Calculated properties

1. Na2MnCl4 (010) (Pbam), 5.9 Å thick film: PBEsol calculated bandgap energy 1.88 eV
2. HfPtSe2Te2 (Pm): optB88-vdW electronic density of states near the Fermi level (within about 0.2 eV) 0.143 states/eV per atom
3. HfTiNbN3 (I4mm): PBEsol unit-cell parameter a 3.095 Å, length of lattice vector c 13.18 Å, theoretical density 9.510 g/cm^3, mean NN distance 2.124 Å, closest atom–atom distance 2.095 Å
4. TaNbAsP (010) (Imm2), 5.1 Å thick film: r2SCAN mean NN distance 2.491 Å, vertical distance between the film's topmost and bottommost nuclei 3.524 Å, closest atom–atom distance 2.438 Å
5. CdSnO3 (C2/m): PBE θD^el 242.5 K
6. HfZr (P-3m1): r2SCAN electronic density of states near the Fermi level (within about 0.4 eV) 0.825 states/eV per atom
7. GaAlNAs (11-20) (P3m1), 5.3 Å thick film: PBEsol specific surface energy 0.47 J/m2
8. In5BN6 (P31m): LDA calculated largest eigenvalue gap in the neighborhood of the Fermi level 0.241 eV, calculated HOMO-LUMO gap 0.241 eV
9. WSeTe (P63mc), two-dimensional (2D) nanosheet, 2L: HSE06@PBE (remark: doubtful) electron affinity 4.24 eV
10. zinc-blende GaN, point defect O_{N}, substitution level 1/16: TPSS calculated largest eigenvalue gap in the neighborhood of the Fermi level 1.429 eV, calculated HOMO-LUMO gap 0.000 eV [experimental value: undoped GaN (zincblende, F-43m): band gap 3.3 eV (extrapolated to 0 K)]
11. ordered CdTe0.75Se0.25 (P-43m): r2SCAN theoretical density 5.635 g/cm^3, mean NN distance 2.744 Å, unit-cell parameter a 6.452 Å, average nearest-neighbor distance around Te (CN = 4) 2.829 Å, average nearest-neighbor distance around Se (CN = 4) 2.694 Å
12. ordered WS1.5Se0.5 (Cm), two-dimensional (2D) nanosheet, 2L: PBE+D3(BJ) (remark: doubtful) IP 4.76 eV
13. In2PO5 (P-1), point defect As_{O} (site 1 of 5), substitution level 1/20: PBEsol cell spin magnetic moment 1 μ_B, highest spin moment of any atom 0.294 μ_B
14. Cd2Zn2S3Se (P3m1), point defect P_{S} (next to 3 Cd and 1 Zn), 16.7% P-doped: PBEsol+D3(BJ) calculated HOMO-LUMO gap 0.000 eV
15. NaBiF4 (R-3m), Cd substituting for Bi, 1 in 4: r2SCAN cell spin magnetic moment 1 μ_B, highest spin moment of any atom 0.075 μ_B
16. Ti2CO (R-3m): PBEsol unit-cell parameter a 3.004 Å, length of lattice vector c 15.02 Å
17. ordered Sn0.125Ge0.4375Si0.4375 (C2): HSE06 calculated largest eigenvalue gap in the neighborhood of the Fermi level 1.027 eV, calculated HOMO-LUMO gap 1.027 eV
18. TiIrO4 (010) (P21/c), 4.8 Å thick film: PBEsol specific surface energy 1.50 J/m2
19. tungstenite (WS2) (P63/mmc), two-dimensional (2D) nanosheet, 3L: rev-vdW-DF2 electron affinity 4.22 eV [experimental value: WS2 (R3m): electron affinity 3.62 eV (film, 1 layer, inverse photoemission with UPS)]
20. mackinawite (FeS) (P4/nmm), sheet, 1 layer: LDA electronic density of states near the Fermi level (within about 0.2 eV) 0.545 states/eV per atom
21. NiWO4 (001) (P2/c), 9.7 Å thick film: PET-OMat-S (machine-learned potential) specific surface energy 1.33 J/m2
22. Nb4C3N (P-6m2): rev-vdW-DF2 electronic density of states near the Fermi level (within about 0.4 eV) 0.644 states/eV per atom
23. rutile-type SiO2 (101), 9.0 Å thick film: PBEsol calculated bandgap energy 3.83 eV [experimental value: bulk SiO2 (P42/mnm): optical gap 8.75 eV (single crystal, 290 K, optical absorption threshold)]
24. ScSbO4 (I-4), point defect F_{O}, 6.25% F-doped: PBE0 (remark: doubtful) calculated largest eigenvalue gap in the neighborhood of the Fermi level 2.801 eV